First-principles data

| crystal | space group | case | expt. | functional | remark | result |
|---|---|---|---|---|---|---|
| Ti$_2$SnPtS$_8$ | P3m1, #156 | under biaxial strain of -2.4% in the (0001) plane, other dimensions fixed | - | hybrid DFT (HSE06) | - | computed lowest direct bandgap 1.226 eV |
| PdFeCl$_4$ | I-4, #82 | ↑↓↑↓ spin order | - | WC | - | highest spin moment of any atom 3.288 Bohr magnetons |
| Cu$_2$In$_2$SnSb | R3m, #160 | lattice parameters set to Au$_2$In$_2$SnSb values | - | DFT (PBEsol) | doubtful | electronic density of states near the Fermi level (within about 0.2 eV) 0.389 states/eV per atom |
| MoReS$_2$Te$_2$ | Cm, #8 | - | - | DFT (r2SCAN) | doubtful: it includes the strain energy of another functional's geometry | formation energy from the elements -0.41 eV atom⁻¹ |
| pyrite-type PdSe$_2$ | - | +5.4% [110]/[001] shear strain | unstrained PdSe2 (distorted pyrite-type orthorhombic, Pbca): band gap 0.4 eV | hybrid DFT (HSE06) | - | computed electronic band gap 0.00 eV |
| Xe | Fm-3m, #225 | - | - | LDA+SOC | doubtful: the result may owe much to the strain of another method's geometry | harmonic average of the effective mass of holes over crystal directions 1.725 m_0 |
| KHgBr$_3$ | Pm-3m, #221 | - | - | HSE12s | - | Poisson's ratio (Voigt–Reuss–Hill average) 0.350; longitudinal acoustic velocity (polycrystalline average) 2.950 km/s; transverse sound velocity v$_t$ of the polycrystalline aggregate 1.417 km/s; Θ$_D$ (elastic) 146.0 K |
| HfRhIn$_5$ | P4/mmm, #123 | pressurized to 2 GPa | - | DFT (LDA) | - | reflectance (589 nm) 55.62 %; RI at 589 nm 3.264; k at 589 nm 3.352; RI at 193 nm 0.784; k at 193 nm 2.397 |
| FeGaSi$_2$ | Cmcm, #63 | - | - | SevenNet-0 (machine-learned potential) | - | formation energy from the elements -0.32 eV atom⁻¹ |
| MnV$_5$B$_8$ | C2, #5 | under biaxial strain of -1.5% in the (100) plane, other dimensions fixed | - | DFT (PBEsol) | - | electronic density of states near the Fermi level (within about 0.4 eV) 0.484 states/eV per atom; E$_{strain}$ 8.509 meV per atom; average in-plane normal stress (+ tensile, − compressive) -11.91 GPa; spin polarisation in the vicinity of the Fermi level 1.61 % |
| TiAu6Al6 | Immm | - | - | EAM (force field) | doubtful: it relaxed to a cell whose proportions differ from the given one's by over 8% | bulk elastic modulus 103 GPa |
| Ni7Cd | Fm-3m | - | - | DFT (PBEsol) | - | ρ$_{calc}$ 9.542 g/cm3; average nearest-neighbor distance 2.525 Å; lattice parameter along the a axis 7.142 Å; average Cd-site bond length (12 nearest neighbors) 2.525 Å |
| SiBr$_3$ | R-3, #148 | lattice parameters set to SiI$_3$ values | - | vdW-DF2 | - | bulk elastic modulus 1 GPa |
| YZr$_2$Co$_4$Zn | R-3m, #166 | - | - | MACE-MPA-0 (machine-learned potential) | doubtful: it relaxed to a cell whose proportions differ from the given one's by over 8% | G$_{VRH}$ 42.80 GPa; E$_{Hill}$ 114.4 GPa; elastic constant C$_{11}$ 206.7 GPa; elastic constant C$_{12}$ 104.7 GPa; elastic constant C$_{13}$ 101.7 GPa; elastic constant C$_{33}$ 107.8 GPa |
| MnS | R-3m | on the lattice of MnSe | unstrained MnS (Fm-3m): ordered moment 4.54 μB (for Mn, at 4.2 K, by neutron diffraction) | r²SCAN+rVV10 | - | harmonic average of the effective mass of holes over crystal directions 0.430 m_0; highest spin moment of any atom 4.441 Bohr magnetons |
| SrAg$_2$S$_2$ | I4/mmm, #139 | - | - | optB88-vdW | - | computed lowest direct bandgap 0.846 eV |
| TaPtNi$_2$ | P4/mmm, #123 | - | - | OFR2 | - | atomic volume 13.2 Å³/atom |
| EuPt$_4$Ag | F-43m, #216 | - | - | LDA (VWN) | not the ground state | computed electronic band gap 0.00 eV |
| Ga$_2$STe$_2$ | Imm2, #44 | biaxially strained by -1.5% in the (100) plane | - | hybrid DFT (HSE06) | - | lattice parameter along the a axis 4.154 Å; lattice constant b 11.82 Å; lattice constant c 5.828 Å; ρ$_{calc}$ 4.954 g/cm3; average nearest-neighbor distance 2.382 Å; strain perpendicular to the (100) plane 0.352 % |
| CrFe$_4$Rh | F-43m, #216 | - | - | SevenNet-0 (machine-learned potential) | - | lowest optical phonon frequency at Γ (imaginary shown as negative) 76.02 cm^-1 |
| Hf$_4$Te$_5$S | C2/m, #12 | - | - | PET-MAD-S 1.6 (machine-learned potential) | - | atomic volume 26.3 Å³/atom |
| Cu$_3$AsS$_4$ | P-43m, #215 | biaxially strained by -2.4% in the (001) plane | - | MS2 | - | electronic density of states near the Fermi level (within about 0.2 eV) 0.244 states/eV per atom |
| AuRhGeS$_4$ | Imma, #74 | - | - | hybrid DFT (HSE06) | - | energy at which optical absorption first reaches 10 per micrometre 1.855 eV; reflectance (589 nm) 40.50 %; RI at 589 nm 4.260; k at 589 nm 0.985; RI at 193 nm 2.060; k at 193 nm 1.666 |
| Ta$_8$Ru$_3$Mg | P4/mmm, #123 | - | - | r²SCAN+SOC | - | electronic density of states near the Fermi level (within about 0.4 eV) 0.777 states/eV per atom |
| Fe$_3$Sn | P6$_3$/mmc, #194 | - | saturation moment per atom 1.7 μB (single crystal, 2 K, SQUID magnetometry) | AM05 | - | magnetic moment 1.65 μ_B/atom |
| Pb$_3$Sn$_2$BeTe$_6$ | C2/m, #12 | - | - | MACE-MPA-0 (machine-learned potential) | - | lowest optical phonon frequency at Γ (imaginary shown as negative) -281.0 cm^-1 |
| RbFeCl3 | Pm-3m | - | - | PBEsol+DMFT | - | largest local d moment surviving at long times in the paramagnet 3.836 Bohr magnetons; largest instantaneous d-shell magnetic moment 3.857 Bohr magnetons |
| Cs$_6$RbKAg$_4$P$_4$ | Cm, #8 | - | - | DFT (PBEsol) | - | harmonic average of the effective mass of holes over crystal directions 1.332 m_0 |
| B2 CoSi | - | ferromagnetic (110) sheets with alternating magnetization | - | MN15-L | - | electronic density of states near the Fermi level (within about 0.4 eV) 0.694 states/eV per atom; highest spin moment of any atom 0.379 Bohr magnetons |
| TiCu$_2$Al | P4/mmm, #123 | - | - | MACE-MPA-0 (machine-learned potential) | - | elastic constant C$_{44}$ 96.65 GPa; Poisson's ratio (Voigt–Reuss–Hill average) 0.317; longitudinal acoustic velocity (polycrystalline average) 5.822 km/s; transverse sound velocity v$_t$ of the polycrystalline aggregate 3.014 km/s; Θ$_D$ (elastic) 420.0 K |
| Ga$_5$As$_2$Sb$_3$ | I-4m2, #119 | uniaxial [110] strain of +1.6% | - | GAM | - | E$_{strain}$ 1.177 meV per atom; σ$_{uniaxial}$ (tensile > 0) 0.958 GPa |
| YIrP | P-6m2, #187 | - | - | DFT (r2SCAN) | - | ρ$_{calc}$ 9.146 g/cm3; average nearest-neighbor distance 2.574 Å; lattice parameter along the a axis 4.020 Å; lattice constant c 4.048 Å; average Ir-site bond length (3 nearest neighbors) 2.321 Å |